Calculated properties

- Pb$_2$Cd$_2$S$_3$Se (space group R$\bar{3}$m), +2.4% [1$\bar{1}$00]/[0001] shear strain: DSH+SOC calculated direct band gap 1.069 eV
- Zn$_6$SeTe$_5$ (space group R3): DD-PBE0 calculated direct band gap 1.893 eV
- HfSe$_2$ (space group R$\bar{3}$m): HSE06+D3(BJ) calculated direct band gap 2.147 eV; vs experiment: HfSe2 (1T, P-3m1): smallest direct gap 2.02 eV (reflectivity)
- AgCuSc$_2$Se$_4$ (space group I$\bar{4}$2m): HISS+SOC calculated direct band gap 2.689 eV, direction-averaged hole mass m$_h$ (harmonic mean) 1.299 m_e
- MgZn$_3$S$_3$Se (space group P3m1): LDA calculated direct band gap 1.529 eV
- BeCdSe$_2$ (space group P$\bar{4}$m2), +0.5% (001) biaxial strain: B3PW91 calculated direct band gap 2.824 eV
- BaCaHf2O6 (space group Imm2): GW (G0W0 from PBEsol) calculated direct band gap 5.763 eV
- InBiTe$_2$ (space group R3m): HSE06 calculated direct band gap 0.671 eV
- InAl$_3$Sb$_2$As$_2$ (space group Cm): TASK calculated direct band gap 1.220 eV
- GaBP$_2$ (space group P$\bar{4}$m2), +0.8% [100] uniaxial strain: evGW@r2SCAN calculated direct band gap 1.665 eV
- AlVO4 (space group Cmcm): HSE06 calculated direct band gap 4.698 eV
- GePtS$_2$Se$_2$ (space group Imm2): r2SCAN calculated direct band gap 0.756 eV
- KRbTl$_2$O$_2$ (space group Cm): HSE06 calculated direct band gap 2.557 eV
- Pb$_2$Hg$_4$Se$_3$S$_3$ (space group P1), +3% (001) biaxial strain: DD-r2SCANH calculated direct band gap 2.238 eV
- Cu2ZnSiS4 (space group Pmn21), at 2.5 GPa: HSE06 calculated direct band gap 2.833 eV; vs experiment: Cu2ZnSiS4 (wurtz-stannite, Pmn21) at ambient pressure: smallest direct gap 3.32 eV (300 K)
- AuAgF$_6$ (space group P312): HSE06 calculated direct band gap 1.539 eV
- In$_2$S$_3$ (space group C2/m): HSE06 calculated direct band gap 1.857 eV; vs experiment: In2S3 (β, tetragonal, spinel type, I41/amd): smallest direct gap 2.03 eV
- ordered Sn$_{0.25}$Si$_{0.25}$Ge$_{0.5}$ (space group P$\bar{4}$m2): LDA (remark: doubtful: the gap is so narrow that the bands may be crossed or inverted) calculated direct band gap 0.047 eV
- Al$_2$O$_3$ (space group R3m), +3% biaxial (0001) strain at constant perpendicular cell length: N12-SX calculated direct band gap 5.911 eV; vs experiment: unstrained Al2O3 (sapphire, R-3c): band gap 9.0 eV (300 K)
- 4H-SiC: HSE06 calculated direct band gap 4.404 eV; vs experiment: SiC (3C, F-43m): smallest direct gap 5.8 eV (X5v-X1c critical point transition, assigned with band calculation, reflectivity)
- RbPSe$_3$ (space group Immm), lattice parameters set to RbPS$_3$ values: PBEsol calculated direct band gap 0.377 eV
- ordered Ba$_{0.5}$Sr$_{0.5}$Te (space group P4/mmm), -2% [001] uniaxial strain: HSE06 calculated direct band gap 2.333 eV
- NaAg3SiSe4 (space group P-43m), on the lattice of NaAg3TiSe4: GW (G0W0 from HSE06) calculated direct band gap 1.821 eV
- Ba$_4$SiGeS$_4$Se$_4$ (space group Pm): HSE06 calculated direct band gap 3.170 eV
- Fr$_2$Cs$_6$Te$_3$Se (space group Fmm2): DD-RSH-CAM calculated direct band gap 3.490 eV
- AuCuAl$_2$O$_4$ (space group P$\bar{6}$m2), P = 4 GPa: LDA calculated direct band gap 1.831 eV
- MgCd$_3$S$_3$Te (space group Pmn2$_1$), lattice parameters set to MgHg$_3$S$_3$Te values: r2SCAN calculated direct band gap 1.841 eV
- Al$_5$PAs$_2$Sb$_2$ (space group R3m): PBEsol calculated direct band gap 0.555 eV
- Ba2CN2Br2 (space group C2/m), -1.5% biaxial strain in the (001) plane, other dimensions held: r2SCAN calculated direct band gap 4.542 eV
- Cs$_2$Hg$_3$Zr$_2$S$_8$ (space group P$\bar{1}$): r2SCAN calculated direct band gap 2.501 eV
- CdHg$_4$Zn$_3$Te$_8$ (space group R3m): HSE06 calculated direct band gap 0.638 eV, direction-averaged hole mass m$_h$ (harmonic mean) 0.133 m_e
- β-GaS (space group P63/mmc): PBE0-1/3 calculated direct band gap 4.086 eV; vs experiment: smallest direct gap 3.05 eV (hexagonal)